{"formula": "Ru₇Ir₃", "sg": "P-6m2", "xc": "PBEsol", "computed band gap [eV]": 0.00}
{"formula": "Ca4GeN4", "sg": "P21/c", "case": "+3% biaxial strain in the (010) plane, other dimensions held", "xc": "r²SCAN", "energy relative to the unstrained cell [meV/atom]": 17.92, "mean in-plane stress, positive in tension [GPa]": 5.767}
{"formula": "Ti₂ZrNbGe₂Si₆", "sg": "C222", "case": "-1.6% biaxial strain in the (010) plane", "xc": "PW91", "density of states within about 0.4 eV of the Fermi level [states/eV per atom]": 0.302}
{"formula": "cubic tripotassium bismuthide", "expt.": "K3Bi (P63/mmc): volume = 45.17 Å³/atom (diffraction)", "xc": "optB88-vdW", "volume [Å³/atom]": 38.9}
{"formula": "ZrTa₆C₇", "sg": "R-3m", "case": "-0.75% biaxial strain in the (0001) plane", "xc": "PBEsol", "strain normal to the (0001) plane [%]": 0.534}
{"formula": "Al3Nb3N8", "sg": "P-6", "xc": "PBEsol", "mean electron mass [m_e]": 0.83}
{"formula": "Se₃Cl₂", "sg": "P2₁/c", "xc": "PBEsol+D3(BJ)", "remark": "doubtful", "hole mass (harmonic mean over directions) [m_e]": 1.288}
{"formula": "TaWC₂", "sg": "P4/mmm", "case": "+1.5% biaxial strain in the (001) plane", "xc": "RPBE", "computed band gap [eV]": 0.00}
{"formula": "ordered Si₀.₅Ge₀.₅", "sg": "Imm2", "case": "-1.5% biaxial strain in the (001) plane", "xc": "PBEsol", "volume [Å³/atom]": 22.1}
{"formula": "TaRuCoAl", "sg": "P4mm", "xc": "PBE", "density of states within about 0.2 eV of the Fermi level [states/eV per atom]": 0.554, "mean Fermi velocity [10⁵ m/s]": 3.253}
{"formula": "ordered W₀.₅Mo₀.₅Se₂", "sg": "Pmma", "case": "+1% biaxial strain in the (001) plane", "expt.": "W0.5Mo0.5Se2 (monolayer, P63/mmc): optical gap = 1.65 eV (monolayer, 12 K, photoluminescence)", "xc": "HSE06@PBE", "computed band gap [eV]": 1.26}
{"formula": "Ni₃AlBi", "sg": "P-6m2", "xc": "r2SCAN+rVV10", "remark": "doubtful: it includes the strain energy of another functional's geometry", "energy of formation [eV/atom]": 0.05}